Calculated properties

| Compound | Space group | Case | Method | Computed bandgap energy [eV] | experiment |
|---|---|---|---|---|---|
| anatase (titanium dioxide) | - | - | HSEsol | 3.58 | band gap 3.2 eV (anatase) |
| Si3Ge3Sn2 | Pm | 1 + 1 superlattice | rVV10 | 0.00 | - |
| PdTeSe | P3m1 | - | PBE | 0.00 | - |
| beta-tellurium trioxide | - | - | PBE | 1.17 | band gap 3.25 eV (VF3-type rhombohedral (phase I, beta-TeO3), powder) |
| tin disulfide | - | 2D slab | LDA | 1.49 | - |
| anatase-type zirconia | - | - | PBE0@PBE | 6.58 | ZrO2 (P21/c): band gap 5.5 eV |
| GaBPSb | P3m1 | - | PBEsol | 0.58 | - |
| WSeTe | - | sheet, two layers, turned 180°, Te over a hollow | HSE06 | 1.30 | - |
| KTlTeCl₆ | F4̄3m | 1 + 1 superlattice | GW (G₀W₀@PBE) | 3.46 | - |
| BaAsP | P6/mmm | 2 + 2 superlattice | RPBE | 0.00 | - |
| MoSeTe | - | 2D slab, two layers, turned 180°, Te over Mo | LDA | 0.74 | - |
| In₂GaAsPSb | Pc | 2 + 2 superlattice | PBEsol | 0.00 | - |
| intermetallic NiPtAg₂Cu₄ | P4/mmm | 1 + 1 superlattice | r2SCAN | 0.00 | - |
| rock-salt calcium selenide | - | - | PBE+rVV10L | 1.99 | band gap 3.85 eV (NaCl type, single crystal, 2 K, indirect, X conduction band to Gamma valence band) |
| Re₂SSeTe₂ | P3m1 | - | r2SCAN+rVV10 | 0.00 | - |
| NiRuGeSi | P1 | 4 + 4 superlattice | PBE | 0.00 | - |
| intermetallic CoCuAl₂ | P4/mmm | - | PBE | 0.00 | - |
| SnGeSeTe | Pm | - | LDA | 0.44 | - |
| MgCdSeS | I2₁2₁2₁ | 1 + 1 superlattice | revPBE | 1.86 | - |
| PtSe2 | - | sheet, two layers, turned 180°, Se over a deeper Se | PBE+D3(BJ) | 0.47 | - |
| GaTe | - | sheet, two layers, turned 180°, Te over a hollow | LDA | 0.73 | - |
| Ta₂NbVC₄ (tantalum niobium vanadium carbide) | P6̄m2 | 2 + 2 superlattice | PBE | 0.00 | - |
| PtSeTe | - | 2D slab, two layers, parallel, Te over Te | HSEsol | 0.00 | - |
| antifluorite Na2Se | Fm-3m | - | GW (G₀W₀@PBE) | 3.69 | - |
| NiAs-type MoN | P63/mmc | - | AM05 | 0.00 | MoN (P63mc): band gap 0 eV (a metal, no gap) |
| InAlSbAs | P3m1 | 1 + 1 superlattice | PBEsol | 0.00 | - |
| Na2SiO3 | Cmc21 | - | r2SCAN | 4.83 | - |
| ordered Hf₀.₅Zr₀.₅ | P6̄m2 | 1 + 1 superlattice | LDA | 0.00 | - |
| cubic perovskite strontium titanate | - | - | HSE06 | 3.32 | band gap 3.2 eV (bulk) |
| Mn₂S₂TeSe | Pm | 1 + 1 superlattice | r2SCAN | 0.00 | - |
| indium monosulfide | - | 2D slab | LDA | 1.73 | - |
| BiSbSe3 | - | sheet | HSE06+D3(BJ) | 1.21 | - |